Calculated properties

1. Pd2AgAl in P4/mmm: PBEsol phonon-limited resistivity at 300 K 4.4 μΩ cm
2. B$_{6}$ScV$_{2}$ in P6/mmm: PBEsol density of states within about 0.2 eV of the Fermi level 0.300 states/eV per atom, shear modulus (Hill average) 246.7 GPa, Young's modulus (Hill average) 563.0 GPa, elastic constant C11 650.3 GPa, elastic constant C12 84.61 GPa, elastic constant C13 117.4 GPa
3. MgN$_{2}$Ta in I4$_{1}$/amd: LDA density of states within about 0.2 eV of the Fermi level 0.212 states/eV per atom
4. L12 Al$_{3}$Zr in Pm$\bar{3}$m: r2SCAN-L formation energy -0.49 eV/atom; vs expt.: Al3Zr (D023 tetragonal (tI16), I4/mmm): formation enthalpy -206.4 kJ/mol (298 K, solution calorimetry in liquid Al)
5. Mo$_{3}$Se$_{8}$W in P$\bar{6}$m2, +0.75% uniaxial strain along [11-20]: PET-OMAD-S+D3(BJ) (machine-learned potential) energy relative to the unstrained cell 0.585 meV/atom, uniaxial stress, positive in tension 1.321 GPa
6. AsAuNa$_{2}$ in Cmcm: rSCAN (remark: doubtful: it includes the strain energy of another functional's geometry) formation energy -0.58 eV/atom
7. S$_{2}$Se$_{3}$Sn$_{5}$ in R$\bar{3}$m, on the lattice of Pb5S2Se3: r2SCAN mean distance to the nearest neighbour 3.040 Å, mean distance from the Sn site to its 6 nearest neighbours 3.048 Å
8. SnPtS3Se in C2/m: TASK theoretical smallest direct gap 1.677 eV
9. ScZrCoZn in P4mm, +4.5% shear strain between [001] and [100]: PBEsol mean Fermi velocity 2.514 10⁵ m/s, spin polarisation near the Fermi level -6.71 %, energy relative to the unstrained cell 5.170 meV/atom, shear stress 2.129 GPa
10. BeMg$_{3}$Te$_{4}$ in Cm: r2SCAN formation energy -0.87 eV/atom
11. Ba2LaRuO6 in P-1, -0.5% biaxial strain in the (100) plane: TASK (remark: not the ground state) net magnetic moment 0.30 μB/atom
12. CoIrMgZr in F$\bar{4}$3m: HSE06 lowest optical phonon at the zone centre (negative if imaginary) 187.1 cm⁻¹
13. MoPt2-type Ni$_{2}$V, +3% uniaxial strain along [001], other dimensions held: vdW-DF3-opt2 density of states within about 0.2 eV of the Fermi level 0.873 states/eV per atom, mean Fermi velocity 3.430 10⁵ m/s, energy relative to the unstrained cell 11.00 meV/atom, uniaxial stress, positive in tension 10.49 GPa
14. Co$_{2}$RuTa in P4/mmm: r2SCAN density of states within about 0.4 eV of the Fermi level 0.918 states/eV per atom, highest zone-centre vibration of the computed cell 274.6 cm⁻¹, energy of mixing from TaCo3 and TaRu3 in the Pm-3m structure 11.27 meV/atom
15. Pb4MgTeSe4 in I4/m: PET-OMAD-S (machine-learned potential) lowest optical phonon at the zone centre (negative if imaginary) 32.96 cm⁻¹
16. Ba$_{2}$O$_{6}$YZr in C2/m, +1.2% biaxial strain in the (001) plane: PBEsol density of states within about 0.2 eV of the Fermi level 1.067 states/eV per atom, energy relative to the unstrained cell 2.515 meV/atom, mean in-plane stress, positive in tension 2.171 GPa